First-principles data

1. MgSn5O6 (P4mm), -0.75% biaxial strain in the (001) plane: PBE+D3(BJ) volume 17.2 Å³ per atom
2. Bi2SbS3 (P-3m1): PET-OMat-S (machine-learned potential) volume 24.7 Å³ per atom
3. Hf2GeO6 (Immm): DFT (PBE) calculated smallest direct gap 1.080 eV
4. Ga2AlSb3 (Imm2), -1% uniaxial strain along [100]: PET-OMat-S (machine-learned potential) energy relative to the unstrained cell 0.768 meV/atom, uniaxial stress, positive in tension -0.807 GPa
5. In3GaO6 (R3), -0.75% biaxial strain in the (0001) plane: PET-OMat-S (machine-learned potential) volume 12.3 Å³ per atom
6. InGaS2 (P-6m2): DFT (PBE) calculated smallest direct gap 0.990 eV
7. indium(II) sulfide (InS), nanosheet, -1.2% uniaxial strain along a shortest lattice vector: CHGNet 0.3.0 (machine-learned potential) energy relative to the unstrained cell 0.312 meV/atom, uniaxial stress, positive in tension -0.210 N/m
8. layered LiNiO2 (R-3m): DFT (PBE) density of states within about 0.4 eV of the Fermi level 0.521 states/eV per atom, spin polarisation near the Fermi level 96.37 %, largest spin moment on one atom 0.771 μB
9. stannite CuZn2GaS4, +2% uniaxial strain along [001]: r2SCAN meta-GGA (remark: without LO-TO splitting) top optical phonon 353 cm⁻¹
10. ZrSn3S8 (R-3m): DFT (PBE) mean electron mass 0.47 electron masses
11. Sr3CrFeO6 (R-3c): r2SCAN meta-GGA calculated gap between filled and empty bands at the mesh's k-points, which can be wider than the band gap (0 if under 0.1 eV) 1.39 eV
12. CdSTe4 (Pmn2_1): DFT (PBEsol) density of states within about 0.4 eV of the Fermi level 0.549 states/eV per atom
13. NaSnP (P6_3mc), +2% biaxial strain in the (10-10) plane: HSE06 hybrid DFT calculated smallest direct gap 1.550 eV
14. AgRh3Fe2O8 (R3m): r2SCAN meta-GGA largest spin moment on one atom 3.980 μB
15. CaSrTa2O6 (P4/mmm): MACE-MPA-0 (machine-learned potential) lowest optical phonon at the zone centre (negative if imaginary) -117.1 cm⁻¹
16. θ-Al2O3 (C2/m): rigid-ion Morse (force field) volume 8.9 Å³ per atom [observed: volume = 9.37 Å³/atom (diffraction)]